With Hartree-Fock, we obtain for the point defect S_Se in CdCu₂SiSe₄ [No. 121] (1 in 16) a calculated widest gap near the Fermi level of 8.218 eV and a calculated gap between filled and empty levels of 8.218 eV.
With DFT-r2SCAN, we obtain for Cd2HgZnS4 [P1] a calculated widest gap near the Fermi level of 1.091 eV and a calculated gap between filled and empty levels of 1.091 eV.
Calculations on a neutral Se vacancy in Pd2SeS3 [Pc] (24-atom cell) with HISS yield a calculated widest gap near the Fermi level of 0.840 eV and a calculated gap between filled and empty levels of 0.840 eV.
With DFT-HSE06, we obtain for delafossite AgAlO2 [R-3m] a calculated widest gap near the Fermi level of 2.826 eV and a calculated gap between filled and empty levels of 2.826 eV. Experiment gives AgAlO2 (R-3m) an optical gap of 3.6 eV (powder, diffuse reflectance).
With DFT-HSE06, we obtain for boron at the zinc position in zinc silicate phase II (1 in 12) a calculated widest gap near the Fermi level of 4.348 eV and a calculated gap between filled and empty levels of 0.000 eV. As measured, undoped Zn2SiO4 (willemite, R-3) has a band gap of 5.4 eV.
Calculations on the point defect H_O (site 3 of 4) in Ga₄CaO₇ [No. 15] (1 in 14) with DFT-HSE06 yield a calculated widest gap near the Fermi level of 4.180 eV and a calculated gap between filled and empty levels of 0.000 eV.
Calculations on MnTi₂Ba₃O₉ [No. 164] with BLYP yield a calculated widest gap near the Fermi level of 1.184 eV and a calculated gap between filled and empty levels of 1.184 eV.
With RS-DDH, we obtain for the point defect Zn_Li in FeLiSiO₄ [No. 7] (1 in 4) a calculated widest gap near the Fermi level of 1.834 eV, a calculated gap between filled and empty levels of 1.276 eV, a net spin moment of the cell of 19 μB and a largest spin moment on one atom of 4.061 μB.
Calculations on a neutral Si interstitial in GeSi15 [Pmm2] (32-atom cell) with DFT (LDA) yield a calculated widest gap near the Fermi level of 0.343 eV and a calculated gap between filled and empty levels of 0.000 eV.
Calculations on the point defect Sr_Ba in Ba₄NaB₃N₆ [No. 229] (1 in 16) with DD-r2SCANH yield a calculated widest gap near the Fermi level of 4.143 eV and a calculated gap between filled and empty levels of 4.143 eV.
Calculations on chalcopyrite MgGeAs₂ with GW (G₀W₀@HSE06) yield a calculated widest gap near the Fermi level of 1.634 eV and a calculated gap between filled and empty levels of 1.634 eV.
Calculations on the point defect S_Se (site 2 of 6) in InBi₃Se₆ [No. 11] (1 in 24) with DFT-PBEsol yield a calculated widest gap near the Fermi level of 0.296 eV and a calculated gap between filled and empty levels of 0.296 eV. Measurements on Bi1.5In0.5Se3 (alloy, R-3m) find a band gap of 0.6 eV (film, optical).